At the HSE level, BaAl2Sn2O8 in P-3, No. 147 shows a theoretical band-gap energy of 4.49 eV.

According to r²SCAN, indium antimonide (+1.6% biaxial strain in the (110) plane, other dimensions held) has an E_strained − E_unstrained of 5.512 meV/atom and an average in-plane stress (tensile positive) of 1.522 GPa.

At the PET-OMat-S (machine-learned potential) level, IrPtNi4Al6 in I4mm, No. 107 shows a lowest zone-centre optic mode frequency (negative when imaginary) of 88.40 cm^-1.

At the GGA-PBEsol level, SnHg2Zn3Se6 in C2, No. 5 shows a ⟨d⟩ from the Se site to its 6 NNs of 2.766 Å.

According to HSE, NiPtBi3 in P21/m, No. 11 (+1.5% uniaxial strain along [001]) has a volume per atom of 23.2 A^3/atom.

According to PBE0, BiSeI in P21/m has a theoretical min. direct gap of 2.796 eV and a median optical transition energy of 4.977 eV. Measurements on BiSeI (Pnma) find a smallest direct gap of 1.39 eV (film, room-temperature photoluminescence peak).

At the r²SCAN level, CrPt9Ag2 in P4/mmm, No. 123 shows a magnetic moment per atom of 0.29 Bohr magnetons per atom.

At the HSEsol level, SnGeSi6 in C2, No. 5 (C2 order) shows a theoretical band-gap energy of 0.96 eV.